Computed values

When Al4Se3SCl4 [P3m1] is calculated with rVV10, the C33 is 33.99 GPa, the C44 is 5.44 GPa, the largest normal-mode wavenumber at the simulation cell's Brillouin-zone center is 543.1 cm-1, the mixing energy relative to AlSCl and AlSeCl in the P3m1 structure is 2.222 meV/atom and the Voigt-Reuss-Hill Poisson ratio ν_VRH is 0.281.
We ran HSE06 hybrid DFT on CdIn2Te4 [I4/m] (remark: without LO-TO splitting) and found that its highest optical phonon frequency at Γ is 189 cm-1. In experiments on CdIn2Te4 (I-42m), the highest zone-centre phonon is 169 cm⁻¹ (infrared reflectivity).